Computed values

Y2SSe2 (010) surface (Immm, No. 71), 11.2 Å thin film by r2SCAN -> calculated bandgap 1.78 eV
CaNiO3 (I4/mcm) by PBEsol -> net magnetization 0.08 μ_B/atom
NiWO4 (P2/c, No. 13) by HSE06 (remark: not the ground state) -> calculated widest band gap in the vicinity of the Fermi level 3.464 eV, calculated E_gap (HOMO-LUMO) 3.464 eV, largest single-site spin moment (m_max) 1.731 Bohr magnetons; vs experimental value: band gap 3.0 eV (monoclinic wolframite, powder, 300 K, optical absorption), ordered moment 2.25 μB (single crystal, for Ni, single-crystal neutron diffraction)
Al2GeS (I-42d, No. 122) by PET-OMat-S (machine-learned potential) (remark: without LO-TO splitting) -> highest Γ-point phonon frequency 382 cm-1
GaAl2P2Sb (010) surface (Cm, No. 8), 10.0 Å thin film by HSE06 -> calculated bandgap 1.48 eV
Au2Cu4Sn3Bi3 (P3m1), Zn substituting for Au (next to 6 Bi and 2 Cu), 1 in 6 by r2SCAN -> unit-cell parameter a 4.343 Å, unit-cell parameter c 15.70 Å, doped-site bond distance d_avg, averaged over the 8 nearest neighbours 2.856 Å, per-atom volume change ΔV/V0 -0.353 %
FrGaS2 (C2/c, No. 15) by PBEsol (remark: without LO-TO splitting) -> highest Γ-point phonon frequency 381 cm-1
ScZrRuGa (110) surface (P4mm, No. 99), 11.5 Å thin film by r2SCAN -> WF 4.19 eV
TaWGe (P31m, No. 157), Ta-site vanadium, 1-in-9 replacement by r2SCAN+SOC (remark: doubtful: it includes the strain energy of another functional's geometry) -> ΔE_sub 0.58 eV
In4Ga2Te3Se3 (Cm, No. 8), nanosheet, N = 2 layers by LDA (VWN) -> calculated bandgap 0.68 eV
Fe2PVO7, (010)-oriented film, ~8 Å thick ({11-20} of the parent hexagonal lattice), outermost O replaced by Se by HSE06 -> largest single-site spin moment (m_max) 3.503 Bohr magnetons
Hf2TaNbO8 (100) surface (Cmm2, No. 35), 10.2 Å thin film by PBEsol (remark: doubtful: a label or description may not fit the structure that was computed) -> surface formation energy 0.85 J m⁻²
LaO2 (010) surface (C2/m, No. 12), 8.2 Å thin film by HSE06 -> calculated bandgap 3.77 eV
HfAgZn14 (Amm2, No. 38), V_Zn⁰ (next to 14 Zn), 32-atom supercell by LDA -> mean density of states in a window of roughly ±0.4 eV centred on EF 0.304 states/eV per atom
Y3VO7 (C2221, No. 20), Vac_O⁰ (site 1 of 5), 44-atom supercell, elemental reference states by r2SCAN+rVV10 -> defect formation enthalpy ΔHf 5.56 eV
FePd2Ni5 (Pbam), neutral Ni-on-Fe antisite, 32-atom cell by PBEsol -> mean density of states in a window of roughly ±0.4 eV centred on EF 1.261 states/eV per atom, spin polarisation near the Fermi level -56.61 %, net μ_spin per cell 25.07 Bohr magnetons, largest single-site spin moment (m_max) 2.963 Bohr magnetons
BaPt2AsSb (P21/m), (010) surface, 4.6 Å film by HSE06 -> calculated bandgap 0.00 eV
Sr4Zr4O11 (P1) by r2SCAN -> unit-cell parameter a 5.813 Å, lattice parameter b 5.829 Å, unit-cell parameter c 8.219 Å
CoPt2Ni (11-20) surface (R-3m, No. 166), 5.3 Å thin film by HISS -> calculated bandgap 0.00 eV
Zn3BiI3 (Pm) by SevenNet-0 (machine-learned potential) -> shear modulus (VRH average) 6.36 GPa, VRH-averaged elastic modulus E 16.78 GPa, highest Gamma-point phonon wavenumber of the calculated cell 179.8 cm-1, Poisson's ratio (Hill) 0.320, polycrystalline longitudinal sound velocity 2.187 km s⁻¹, speed of sound (shear waves, polycrystal) 1.126 km s⁻¹
Ba3Y4O9 (R3, No. 146), Au_Y (site 2 of 4), 1-in-8 replacement by vdW-DF-C09 (remark: doubtful: the cell's symmetry or starting geometry may have kept it from a lower structure) -> net μ_spin per cell 2 Bohr magnetons, largest single-site spin moment (m_max) 0.671 Bohr magnetons
Fe5C2 (001) surface (C2/c, No. 15), 7.3 Å thin film by PBEsol -> average nearest-neighbor distance ⟨dNN⟩ 1.941 Å, film thickness (nucleus to nucleus) 6.296 Å, separation of the closest pair of atoms 1.879 Å
Nb2MoReSe8 (Pmm2) by r2SCAN+rVV10 -> mean density of states in a window of roughly ±0.4 eV centred on EF 0.518 states/eV per atom
TiVInC (P63mc, No. 186) by HSE06 -> mean density of states in a window of roughly ±0.2 eV centred on EF 0.387 states/eV per atom
Ag3Al4 (R3), neutral Ag-on-Al antisite (site 1 of 2), 28-atom cell, Al-rich by r2SCAN+SOC (remark: doubtful: it includes the strain energy of another functional's geometry) -> defect formation enthalpy ΔHf -0.19 eV
Ti5As2S (Pbam, No. 55) by HSE06 -> calculated bandgap 0.00 eV
BaNiO2 (Cmcm, No. 63), In_Ni, 1-in-8 replacement by PBEsol -> ΔE_sub 1.25 eV
Mg3Ir2CdSi2 (Cm, No. 8) by PBEsol -> mean density of states in a window of roughly ±0.4 eV centred on EF 0.222 states/eV per atom
AuCu5 (100) surface (Cmmm, No. 65), 7.3 Å thin film by PET-OMat-S (machine-learned potential) -> surface formation energy 1.43 J m⁻²
Ba2Sr2CuAgSb2 (P-4m2, No. 115) by r2SCAN -> average volume per atom 33.3 A^3/atom
Mg3Au4Zn (110) surface (P4/mmm, No. 123), 11.5 Å thin film by vdW-DF2 (remark: doubtful: it includes the strain energy of another functional's geometry) -> surface formation energy 0.47 J m⁻²
AuCu3Sn4 (10-10) surface (P-3m1, No. 164), 10.8 Å thin film by r2SCAN -> average nearest-neighbor distance ⟨dNN⟩ 2.590 Å, film thickness (nucleus to nucleus) 9.392 Å, separation of the closest pair of atoms 2.468 Å